We ran PBE+U on monoclinic Ag2MnF5 (silver manganese fluoride) (C2/c) and found that its lattice parameter a is 11.15 Å, its unit cell dimension b is 5.624 Å, its cell parameter along the c axis is 8.168 Å and its conventional unit-cell parameter β is 111.9 deg. When monoclinic RuFeS4 (ruthenium iron sulfide) (P2/m) is calculated with DFT-PBEsol, the lattice parameter a is 4.456 Å, the unit cell dimension b is 3.454 Å, the cell parameter along the c axis is 5.478 Å, the density is 5.617 g/cc, the ⟨dNN⟩ is 2.237 Å and the conventional unit-cell parameter β is 90.05 deg. We ran DFT-PBE on CdHgSe2 (P3m1) (+1.5% uniaxial strain along [1-100]) and found that its lattice parameter a is 4.454 Å, its cell parameter along the c axis is 7.179 Å, its density is 6.412 g/cc, its ⟨dNN⟩ is 2.700 Å, its shortest Se–X distance (X in the first shell) is 2.693 Å and its longest Se bond length in the first coordination shell is 2.720 Å. When trigonal MoReS3Te (P3m1) is calculated with PBE+D3(BJ), the lattice parameter a is 3.175 Å, the cell parameter along the c axis is 12.70 Å, the density is 7.578 g/cc and the ⟨dNN⟩ is 2.454 Å. We ran DFT-PBEsol on orthorhombic Nb2O5 (niobium oxide) (Pmmn) (+2% uniaxial strain along [001]) and found that its lattice parameter a is 3.814 Å, its unit cell dimension b is 12.83 Å, its cell parameter along the c axis is 4.032 Å, its density is 4.476 g/cc, its ⟨dNN⟩ is 1.853 Å and its shortest Nb–X distance (X in the first shell) is 1.774 Å. Experiment gives unstrained Nb2O5 (phase not stated) a density of 4.47 g/cm³ (given as specific gravity). We ran DFT-PBE on hexagonal CaCo6Sb3As (P-6m2) and found that its lattice parameter a is 7.173 Å and its cell parameter along the c axis is 3.807 Å. When Sr2Pt5Cd5 (Amm2) is calculated with DFT-PBEsol, the lattice parameter a is 9.176 Å, the unit cell dimension b is 5.682 Å, the cell parameter along the c axis is 9.446 Å, the density is 11.55 g/cc and the ⟨dNN⟩ is 2.801 Å. We ran DFT-PBE on hercynite (FeAl2O4) and found that its lattice parameter a is 8.208 Å, its density is 4.176 g/cc and its ⟨dNN⟩ is 1.944 Å. When FeAl2O4 (Fd-3m) is measured, a = 8.15 Å (hercynite, spinel, 298 K, X-ray diffraction) and the density is 4.3 g/cm³ (cubic, 298 K). When orthorhombic BaSi (barium silicide) (Cmcm) (-3% biaxial strain in the (001) plane) is calculated with DFT-PBEsol, the lattice parameter a is 4.831 Å, the unit cell dimension b is 11.60 Å, the cell parameter along the c axis is 4.146 Å, the density is 4.727 g/cc, the ⟨dNN⟩ is 2.904 Å and the shortest Ba–X distance (X in the first shell) is 3.336 Å. In experiments on BaSi (Cmcm), a = 5.028, b = 11.929, c = 4.131 Å (diffraction, on the paper's own axes). In experiments on unstrained BaSi (Cmcm), the density is 4.433 g/cm³ (X-ray). When hexagonal WReS4 (tungsten rhenium sulfide) (P-6m2) (at 3 GPa) is calculated with rev-vdW-DF2, the lattice parameter a is 3.132 Å, the cell parameter along the c axis is 11.88 Å, the density is 8.194 g/cc, the ⟨dNN⟩ is 2.405 Å, the shortest Re–X distance (X in the first shell) is 2.402 Å and the longest Re bond length in the first coordination shell is 2.402 Å. When LiNb2O5 (Cmmm) is calculated with DFT-r2SCAN, the lattice parameter a is 4.054 Å, the unit cell dimension b is 12.28 Å, the cell parameter along the c axis is 3.901 Å, the density is 4.664 g/cc, the ⟨dNN⟩ is 2.068 Å and the shortest Li–X distance (X in the first shell) is 2.770 Å. We ran PBE+U on orthorhombic HgInNiO4 (mercury indium nickel oxide) (Imma) and found that its lattice parameter a is 6.309 Å, its unit cell dimension b is 6.609 Å and its cell parameter along the c axis is 8.940 Å. We ran DFT-PBEsol on orthorhombic ordered Ge0.25Si0.75O2 (Immm) and found that its lattice parameter a is 5.463 Å, its unit cell dimension b is 5.991 Å, its cell parameter along the c axis is 6.040 Å, its density is 4.786 g/cc, its ⟨dNN⟩ is 1.778 Å and its shortest Si–X distance (X in the first shell) is 1.762 Å. When orthorhombic BaSr2Ti3O9 (barium strontium titanium oxide) (Cmmm) (+2% biaxial strain in the (001) plane) is calculated with DFT-PBEsol, the lattice parameter a is 5.669 Å, the unit cell dimension b is 16.98 Å, the cell parameter along the c axis is 3.880 Å, the density is 5.335 g/cc, the ⟨dNN⟩ is 2.132 Å and the shortest Ba–X distance (X in the first shell) is 2.817 Å. When MoGeC2 (P3m1) (+4.5% uniaxial strain along [0001]) is calculated with DFT-PBEsol, the lattice parameter a is 3.150 Å, the cell parameter along the c axis is 11.64 Å, the density is 6.391 g/cc, the ⟨dNN⟩ is 1.999 Å, the shortest Mo–X distance (X in the first shell) is 2.033 Å and the longest Mo bond length in the first coordination shell is 2.123 Å. We ran DFT-PBE on cubic Pr3Ni3Bi4 intermetallic (I-43d) and found that its lattice parameter a is 9.910 Å. When rhombohedral B5P3As2 (R3m) (+1% biaxial strain in the (0001) plane) is calculated with DFT-r2SCAN, the lattice parameter a is 3.310 Å, the cell parameter along the c axis is 40.08 Å, the density is 3.888 g/cc, the ⟨dNN⟩ is 1.989 Å, the shortest P–X distance (X in the first shell) is 1.949 Å and the longest P bond length in the first coordination shell is 2.015 Å. When Ni5Ge3 (C2/c) (at 10 GPa) is calculated with DFT-PBEsol, the lattice parameter a is 10.52 Å, the unit cell dimension b is 6.556 Å, the cell parameter along the c axis is 6.171 Å, the density is 9.291 g/cc, the ⟨dNN⟩ is 2.330 Å and the shortest Ge–X distance (X in the first shell) is 2.303 Å. We ran DFT-r2SCAN on orthorhombic In2Ga2AsBi3 (Imm2) (at 0.5 GPa) and found that its lattice parameter a is 5.607 Å, its unit cell dimension b is 5.638 Å, its cell parameter along the c axis is 14.31 Å, its density is 7.862 g/cc, its ⟨dNN⟩ is 2.776 Å and its Bi-site bond length averaged over the 5 nearest neighbours is 2.940 Å. We ran DFT-PBEsol on MnAu2Al (Fm-3m) and found that its lattice parameter a is 6.314 Å, its density is 12.56 g/cc and its ⟨dNN⟩ is 2.734 Å. In experiments on it, a = 6.36 Å (L21, 298 K). When orthorhombic ordered Mg0.25Zn0.75O (Amm2) is calculated with DFT-r2SCAN, the lattice parameter a is 3.261 Å, the unit cell dimension b is 7.802 Å, the cell parameter along the c axis is 7.785 Å, the density is 4.769 g/cc and the ⟨dNN⟩ is 1.944 Å. When orthorhombic ordered Ge0.5Si0.5O2 (C2221) is calculated with DFT-PBE, the lattice parameter a is 7.181 Å, the unit cell dimension b is 7.190 Å, the cell parameter along the c axis is 7.114 Å, the density is 2.979 g/cc and the ⟨dNN⟩ is 1.655 Å. We ran DFT-PBE on bcc Fe (Im-3m) and found that its lattice parameter a is 2.831 Å, its density is 8.170 g/cc and its ⟨dNN⟩ is 2.452 Å. Measurements on Fe (Im-3m) find a = 2.87 Å (approximate) and a density of 7.8 g/cm³ (99.98% pure). We ran DFT-r2SCAN on monoclinic Li4ZrCO6 (C2) (at 16 GPa) and found that its lattice parameter a is 9.071 Å, its cell parameter along the c axis is 5.360 Å, its density is 3.496 g/cc, its ⟨dNN⟩ is 1.637 Å and its Zr-site bond length averaged over the 5 nearest neighbours is 2.016 Å.